DFT results

1. MgCdZnTe3 [Imm2]: DFT-HSE06 calculated minimum direct band gap 2.128 eV
2. Li3TaO4 [C2/m], (010) slab, 7.6-Å-thick slab: DFT-HSE06 calculated minimum direct band gap 3.563 eV; vs measured: bulk Li3TaO4 (alloy, Fm-3m): smallest direct gap = 4.95 eV (diffuse reflectance)
3. SrPbSe2 [R-3m], (11-20) slab, 8.7-Å-thick slab: DFT-HSE06 calculated minimum direct band gap 2.521 eV
4. Mg2C [Fm-3m]: evGW0@r²SCAN calculated minimum direct band gap 2.525 eV
5. PbTi2O5 [Pmmn], (100) slab, 9.3-Å-thick slab: DFT-r2SCAN calculated minimum direct band gap 2.922 eV
6. NaIBr3 [P-1]: GW (G₀W₀@r²SCAN) calculated minimum direct band gap 3.362 eV
7. 1T-TiS2 [P-3m1]: MS2 calculated minimum direct band gap 0.744 eV
8. IrBiP [P2_1/c]: DFT (LDA) (remark: doubtful: the gap is so narrow that the bands may be crossed or inverted) calculated minimum direct band gap 0.305 eV